Simulation summary

Sr5NiPd3Cu [Cmc21] / r2SCAN / volume 27.1 A^3/atom
NdMg2Ni [Cmcm] / r2SCAN / volume 22.7 A^3/atom
YRhIrSi2 [P4/nmm] / r2SCAN / volume 16.3 A^3/atom
NpCu4Si2 [Cmmm] / r2SCAN / volume 14.7 A^3/atom
UMoO6 (uranyl molybdate) [P-1] / r2SCAN+rVV10 / volume 14.4 A^3/atom; vs measured: UMoO6 (P21/c): volume 16.21 Å³/atom (diffraction)
wurtzite-stannite Ag2HgSnS4 / r2SCAN+rVV10 / volume 24.3 A^3/atom
L12 ZrAl3 [Pm-3m] / r2SCAN / volume 17.0 A^3/atom; vs measured: ZrAl3 (I4/mmm): volume 17.34 Å³/atom (diffraction)
Na2WO4 (sodium tungstate) [Fddd] / r2SCAN / volume 15.1 A^3/atom; vs measured: Na2WO4 (Fd-3m): volume 13.59 Å³/atom (298 K, diffraction)
V2Si2O9 [Pmn21] / r2SCAN / volume 18.8 A^3/atom
LaRhGe [Pmmn], NM calculation / r2SCAN+rVV10 / volume 21.7 A^3/atom
CuGa5Se8 [P-42m] / r2SCAN+rVV10 / volume 23.4 A^3/atom
Ni4Si8H [P4mm], NM calculation / r2SCAN / volume 12.3 A^3/atom